Simulation summary

Task: estimate the GW (G0W0@PBE) result for Cs2Se in P21/c, #14.
Answer: calculated energy gap 3.03 eV

Q: What does WC give for Fe2Co3 in I4/mmm?
A: The calculated energy gap is 0.00 eV.

Task: estimate the PBE0 result for CsBa2PI2 in P-6m2, #187.
Answer: calculated energy gap 2.46 eV

Q: What does vdW-DF-cx give for La2ScAlO6 in P4/mbm, #127?
A: The calculated energy gap is 3.43 eV.

Q: What does DFT-PBEsol give for HfTi7Si7Ge in Pm?
A: The calculated energy gap is 0.00 eV.

Q: What does DFT (LDA) give for TiMo3CN3 in P3m1, #156?
A: The calculated energy gap is 0.00 eV.

Q: What does HSE06@PBE give for AlSiGeTaO8 in I-4m2 (-0.5% biaxial strain in the (001) plane)?
A: The calculated energy gap is 5.77 eV.

Task: estimate the DFT (LDA) result for Ga2B2N3As in Pmm2, #25.
Answer: calculated energy gap 0.99 eV

Task: estimate the HSE06@PBE result for Na2PdC2 in P-3m1, #164 (-2% biaxial strain in the (0001) plane).
Answer: calculated energy gap 1.54 eV
Measurements on unstrained Na2PdC2 (P-3m1) find a smallest direct gap of 2.09 eV (powder, diffuse reflectance).

Q: What does GW (G0W0@PBE) give for Mg2OsH6 in Fm-3m, #225 (+3% biaxial strain in the (111) plane, other dimensions held)?
A: The calculated energy gap is 4.54 eV.

Q: What does DFT-PBEsol give for GeSi5C6 in P31m, #157?
A: The calculated energy gap is 2.19 eV.

Q: What does GW (G0W0@PBE) give for HfPtS4 in P3m1, #156 (on the lattice of HfSnS4)?
A: The calculated energy gap is 2.04 eV.